Computed values

Q: What does r2SCAN+D3(BJ)-ATM give for zirconium tin sulfide (ZrSn₃S₈) (#166) (+0.8% uniaxial strain along [0001])?
A: The theoretical VBM–CBM gap is 0.97 eV.

Q: What does BLYP give for the W-Ru-Al compound WRu₂Al (#225) (on the lattice of NbRu2Al)?
A: The DOS within ~0.2 eV of EF is 1.161 states/eV per atom and the avg. Fermi velocity vF is 2.197 10⁵ m/s.

Task: estimate the HSE06 result for Ba2ZrTiO6 (Fm-3m) (+1.6% biaxial strain in the (110) plane).
Answer: theoretical VBM–CBM gap 3.75 eV
When unstrained Ba2ZrTiO6 (alloy, Pm-3m) is measured, the band gap is 3.3 eV (diffuse reflectance).

Q: What does rigid-ion Morse (force field) give for h-BTO (+2% uniaxial strain along [1-100])?
A: The lowest Γ-point phonon frequency excluding acoustic modes (imaginary reported as negative) is 65.89 cm^-1.

Task: estimate the MACE-MPA-0 (machine-learned potential) result for K2AgCoF6 (Fm-3m).
Answer: VRH shear modulus G 12.51 GPa, modulus of elasticity (Hill average) 33.50 GPa, C11 51.45 GPa, C12 26.18 GPa, C44 12.43 GPa and Poisson's ratio (Hill) 0.339

Q: What does r2SCAN give for PbGeSe₄ (#65) (remark: doubtful: it includes the strain energy of another functional's geometry)?
A: The formation energy per atom is 0.07 eV per atom.

Q: What does SevenNet-l3i5+D3(BJ) (machine-learned potential) give for CdHg2Zn3S6 (Cm)?
A: The lowest Γ-point phonon frequency excluding acoustic modes (imaginary reported as negative) is 21.78 cm^-1.

Q: What does WC give for rubidium oxide (RbO) (#216)?
A: The theoretical VBM–CBM gap is 0.00 eV.

Task: estimate the PBE result for In2AuSb3 (P-3m1).
Answer: DOS within ~0.2 eV of EF 0.561 states/eV per atom

Task: estimate the r2SCAN result for Ag₂MgHgAs₂S₆ (#1).
Answer: longest S–neighbour distance in the first coordination sphere 2.887 Å

Q: What does PBEsol give for antifluorite magnesium germanide (on the lattice of Mg2Si)?
A: The VRH shear modulus G is 44.78 GPa, the modulus of elasticity (Hill average) is 106.2 GPa, the C11 is 117.5 GPa, the C12 is 25.80 GPa, the C44 is 44.08 GPa and the Poisson's ratio (Hill) is 0.186.
In experiments on unstrained Mg2Ge (Fm-3m), the shear modulus is 46.9 GPa (single crystal, isotropic average of measured single-crystal elastic constants), the C11 is 117.9 GPa (sound velocities), the C12 is 23 GPa (sound velocities) and the C44 is 46.5 GPa.

Task: estimate the GLLB-SC result for ilmenite magnesium metastannate.
Answer: theoretical minimum vertical band gap 5.472 eV

Task: estimate the HSE06@PBE result for tantalum niobium oxide (TaNbO₅) (#6) (+3% biaxial strain in the (001) plane, other dimensions held).
Answer: theoretical minimum vertical band gap 3.836 eV

Q: What does PBE+D4 give for In₂Ga₂SeTe₃ (#42) (at 4.5 GPa)?
A: The atomic volume is 24.9 A^3/atom.

Task: estimate the HSE06@PBE result for ordered Ba₀.₅Ca₀.₅F₂ (#166) (+1.5% biaxial strain in the (11-20) plane).
Answer: theoretical minimum vertical band gap 8.761 eV

Task: estimate the r2SCAN result for scandium ruthenium germanide (ScRuGe) (#189) (-1.2% biaxial strain in the (0001) plane).
Answer: DOS within ~0.2 eV of EF 0.288 states/eV per atom and mean in-plane normal stress in the tension-positive convention -3.339 GPa